| Compound | Symmetry | Case | Theory | Remark | Result | experimental value |
|---|---|---|---|---|---|---|
| SrZrO3 | Pm-3m, #221 | at 20 GPa | MACE-MPA-0 (machine-learned potential) | - | average volume per atom 13.3 Å3/atom | SrZrO3 (Pnma) at ambient pressure: volume = 13.79 Å³/atom (diffraction) |
| alpha-Ga2O3 | R-3c, #167 | +3% biaxial strain in the (0001) plane | DFT (LDA) | - | conduction-band effective mass 0.20 mₑ | Ga2O3 (alpha (corundum, rhombohedral), R-3c): electron mass = 0.316 m_e (film, along c, infrared ellipsometry) |
| 1T-HfS2 | P-3m1, #164 | - | DFT-r2SCAN | - | calculated band-gap energy 0.95 eV | band gap = 2.0 eV (1T layered) |
| TiZr2Ta5Si4 | Cmm2, #35 | -1% uniaxial strain along [010] | DFT (LDA) | - | average volume per atom 15.9 Å3/atom | - |
| Cd6S3Se2Te | Cm, #8 | +1.6% uniaxial strain along [010] | DFT-PBEsol | - | unit cell dimension a 21.98 Å; unit cell dimension b 4.334 Å; c lattice constant 6.923 Å; ρ_calc 5.319 g cm⁻³; average nearest-neighbour interatomic distance 2.578 Å; d_min(Te–first shell) 2.759 Å | - |
| 2H-MoS2 | P63/mmc, #194 | at 1 GPa | DFT (LDA) | - | incompressibility 79 GPa | MoS2 (P63/mmc) at ambient pressure: bulk modulus = 53.4 GPa (powder, energy-dispersive synchrotron XRD in a diamond anvil cell) |
| Th5Sn3 | P63/mcm, #193 | - | DFT-r2SCAN | - | ρ_calc 10.04 g cm⁻³; average nearest-neighbour interatomic distance 3.220 Å; unit cell dimension a 9.452 Å; c lattice constant 6.482 Å; mean distance between the tin site and the 11 closest atoms 3.450 Å | a = 9.332, c = 6.477 Å (diffraction) |
| CuCr4AlS8 | F-43m, #216 | - | DFT-PBE | - | average volume per atom 17.7 Å3/atom | - |
| MgAl2SnO6 | R32 | at 12 GPa | rigid-ion Morse (force field) | - | average volume per atom 9.1 Å3/atom | - |
| In3As2Sb | P1, #1 | +2.25% biaxial strain in the (010) plane | HSEsol | - | calculated band-gap energy 0.00 eV | - |
| InGaScAlO6 | Cm, #8 | - | DFT-PBE | - | calculated band-gap energy 2.43 eV | - |
| SnMoS2Te2 | P3m1, #156 | - | r2SCAN+rVV10 | - | N(E) within ~0.2 eV of E_F 0.543 states/eV per atom | - |
| CuZn2GaS4 | I-42m, #121 | -1% uniaxial strain along [001] | PBE+D3(BJ) | - | conduction-band effective mass 0.16 mₑ | - |
| Ta2O5 | Cmmm | +0.5% biaxial strain in the (100) plane | DFT-PBE | - | calculated E_g^dir 2.855 eV | unstrained Ta2O5 (Amm2): band gap = 4.0 eV (powder, diffuse reflectance) |
| NbMoN2 | Imm2, #44 | - | MACE-MPA-0 (machine-learned potential) | - | isotropic shear modulus μ (Hill approximation) 154.9 GPa; isotropic Young's modulus in the Voigt–Reuss–Hill (VRH) scheme 409.4 GPa; VRH Poisson's ratio 0.322; longitudinal wave velocity of the polycrystalline aggregate 8.277 km s⁻¹; shear sound speed (polycrystalline) 4.241 km s⁻¹; Debye temperature (elastic) 646.8 K | - |
| Ba2NbSnSe6 | P4/mmm | - | DFT-PBE | doubtful | N(E) within ~0.2 eV of E_F 0.283 states/eV per atom | - |